Calculated properties

| compound | space group | system | theory | remark | result | lab value |
|---|---|---|---|---|---|---|
| Al<sub>2</sub>Ru | P-3m1 | - | rVV10 | doubtful: differences from other cells or methods may come from unequal k-meshes, smearings or other settings; without LO-TO splitting | highest-frequency Γ mode without LO–TO splitting 343 cm^-1 | - |
| InBPSb | R3m | - | PBEsol | - | stiffness matrix element C13 36.44 GPa; stiffness matrix element C33 183.8 GPa; stiffness matrix element C44 37.15 GPa; isotropic Poisson ratio (VRH) 0.249; empirically predicted hardness H<sub>V</sub> 7.001 GPa; longitudinal sound velocity v<sub>l</sub> (polycrystalline) 5.086 km/s | - |
| VLiCl<sub>4</sub> | I4<sub>1</sub>md | - | revPBE | doubtful | average DOS within approximately ±0.4 eV of the Fermi level 0.488 states/eV per atom; degree of spin polarisation around E<sub>F</sub> 100 % | - |
| Ti | Fm-3m | -3% biaxial strain in the (110) plane | PBE | - | average DOS within approximately ±0.2 eV of the Fermi level 1.664 states/eV per atom; average electron speed at the Fermi level 3.474 10⁵ m/s; E<sub>strained</sub> − E<sub>unstrained</sub> 19.31 meV atom⁻¹; average in-plane stress (tensile positive) -5.351 GPa | - |
| SnGeO<sub>2</sub> | Pmc2<sub>1</sub> | - | LDA | - | effective mass of electrons 0.41 m_e | - |
| Mo<sub>2</sub>WN<sub>3</sub> | C2/m | 50% unlike-species pairs, C2/m ordering | PBE | - | cell volume per atom 10.1 Å3/atom | - |
| alpha-quartz SiO<sub>2</sub> | P3<sub>1</sub>21 | - | PBEsol | doubtful | hole conductivity effective mass (directional harmonic mean) 3.295 m_e | - |
| hexagonal MoP | - | P = 4.5 GPa | PBEsol | - | cell volume per atom 13.9 Å3/atom | MoP (P-6m2) at ambient pressure: volume = 14.35 Å³/atom (diffraction) |
| SnGeSi<sub>14</sub> | P-42m | - | PBEsol | - | incompressibility 87 GPa | - |
| CdI<sub>2</sub> | - | 2D form | PBEsol | - | electron affinity 3.83 eV | - |
| InAlSb2 | P-4m2 | - | PBE | - | lowest zone-center optical phonon frequency (negative if imaginary) 48.38 cm^-1 | - |
| TaTiBa<sub>2</sub>O<sub>6</sub> | P4/mmm | - | MACE-MPA-0 (machine-learned potential) | - | G<sub>Hill</sub> 86.65 GPa; VRH Young's modulus 216.8 GPa; stiffness matrix element C11 292.2 GPa; stiffness matrix element C12 99.24 GPa; stiffness matrix element C13 87.53 GPa; stiffness matrix element C33 199.8 GPa | - |
| VS2 | - | sheet | r²SCAN | - | lowest zone-center optical phonon frequency (negative if imaginary) 206.7 cm^-1 | - |
| VTaO<sub>5</sub> | Pmn2<sub>1</sub> | ε<sub>biax</sub> = +0.8% in the (010) plane | r²SCAN+D3(BJ) | - | E<sub>strained</sub> − E<sub>unstrained</sub> 1.877 meV atom⁻¹; average in-plane stress (tensile positive) 2.854 GPa | - |
| Cr3Mn3O8 | P-1 | - | PBE+U | - | largest local magnetic moment (spin contribution) 4.560 μB | - |
| SnIn<sub>2</sub>Bi<sub>3</sub>Au<sub>3</sub> | P3m1 | - | PBE | - | cell volume per atom 27.4 Å3/atom | - |
| FeB<sub>3</sub>N<sub>4</sub> | P-6m2 | P = 1.5 GPa | PBE+D3(BJ) | - | cell length a 2.686 Å; c-axis length 12.46 Å; ρ 3.076 g cm⁻³; mean NN distance 1.551 Å; minimum first-shell distance around Fe 1.551 Å; maximum distance from Fe to its first-shell neighbors 1.551 Å | - |
| SnCu<sub>2</sub>GeO<sub>6</sub> | R3 | fixed Cd<sub>2</sub>SnGeO<sub>6</sub> cell | PBE | - | largest local magnetic moment (spin contribution) 0.641 μB | - |
| MnTiCa<sub>2</sub>O<sub>6</sub> | Fm-3m | fixed Sr<sub>2</sub>TiMnO<sub>6</sub> cell | PBEsol | - | total magnetic moment per atom 0.30 μB per atom | - |
| AlGaIn2O6 | P-6m2, no. 187 | ε_biax = +1% in the (0001) plane | PBEsol | - | E<sub>strained</sub> − E<sub>unstrained</sub> 2.113 meV atom⁻¹; average in-plane stress (tensile positive) 2.840 GPa | - |
| K<sub>3</sub>ClBr<sub>2</sub> | P3m1 | 12% unlike-species pairs, P3m1 ordering | PET-OMAD-S (machine-learned potential) | - | ΔH<sub>f</sub> -1.86 eV atom⁻¹ | - |
| SnNbHfO<sub>6</sub> | Imm2 | - | MACE-MPA-0 (machine-learned potential) | - | ΔH<sub>f</sub> -2.57 eV atom⁻¹ | - |
| Cu2S | I41/amd | +0.75% biaxial strain in the (001) plane | PBEsol | - | cell volume per atom 14.9 Å3/atom | unstrained Cu2S (P43212): volume = 15.02 Å³/atom (diffraction) |
| ZrHf<sub>4</sub>Se<sub>10</sub> | P-3m1 | - | LDA | - | theoretical band-gap energy 0.29 eV | - |